First-principles data

| Formula | Symmetry | Case | experiment | Theory | Calculated bandgap [eV] |
|---|---|---|---|---|---|
| wurtzite magnesium telluride | P6_3mc, hexagonal | 3 GPa | MgTe (β, wurtzite, P63mc) at ambient pressure: band gap 3.49 eV (direct) | DFT-HSE06 | 3.66 |
| CsRb2KH4 | Cmmm, orthorhombic | - | - | WC | 2.44 |
| CrTiSi3C5 | P3m1 | +0.5% biaxial strain in the (0001) plane | - | DFT-HSE06 | 0.88 |
| GeSiC2 | R3m | -1% uniaxial strain along [0001] | - | DFT-HSE06 | 1.21 |
| Ti3Au | I4/mmm, tetragonal | at the lattice parameters of Ti3Cu | unstrained Ti3Au (A15, Pm-3n): band gap 0 eV (a metal, no gap) | DFT (LDA) | 0.00 |
| W2CGe | R3m, rhombohedral | - | - | HSE12 | 0.00 |
| Mg2HgZn2S5 | R3m, rhombohedral | - | - | RS-DDH | 2.51 |
| Sr3Ca2ZnN3Cl3 | Cm, monoclinic | - | - | vdW-DF-cx | 2.12 |
| NaGeAs | R3m, rhombohedral | - | - | AM05 | 0.24 |
| L10 NiFe | P4/mmm, tetragonal | +1.5% equibiaxial strain in (110), other strain components zero | - | DFT-PBEsol | 0.00 |
| ZrIrCoAl | F-43m, cubic | (001)-plane biaxial strain: +1.2% | - | DFT-HSE06 | 0.00 |
| AuInTe2 | P1, triclinic | (001)-plane biaxial strain: -1.6% | - | DFT-PBEsol | 0.41 |
| SrSe2 | I4/mmm, tetragonal | - | - | PBEsol+D3(BJ) | 0.00 |
| Mo3Ir | Pm-3n, cubic | 5 GPa | Mo3Ir (Pm-3n) at ambient pressure: band gap 0 eV (a metal, no gap) | DFT-HSE06 | 0.00 |
| Ir3Ga2Al | P4/mmm, tetragonal | +1.5% equibiaxial strain in (001), other strain components zero | - | DFT-r2SCAN | 0.00 |
| SrPd2As2 | I4/mmm | on the lattice of SrCo2As2 | unstrained SrPd2As2 (ThCr2Si2 type, collapsed tetragonal, I4/mmm): band gap 0 eV (a metal, no gap) | SCAN | 0.00 |
| MnNi3S4 | P-43m, cubic | - | - | PBEsol+DMFT | 0.00 |
| Ga2CO | I-42d, tetragonal | - | - | DFT-r2SCAN | 1.93 |
| TiNbCN | P4mm, tetragonal | - | - | DFT-PBEsol | 0.00 |
| Pb4SSe2Te | R3m, rhombohedral | 3 GPa | - | DFT (LDA) | 0.21 |
| ZnIn2O2Se2 | C2, monoclinic | - | - | PBEsol+U | 0.00 |
| TaWMoN3 | R3, rhombohedral | - | - | HISS+SOC | 0.00 |
| Hf2SnPtSe8 | P2/m, monoclinic | +2.4% uniaxial deformation along [100], cell otherwise fixed | - | vdW-DF-cx | 0.00 |
| HfZrSi2O8 | I-4m2, tetragonal | - | - | DSH | 8.17 |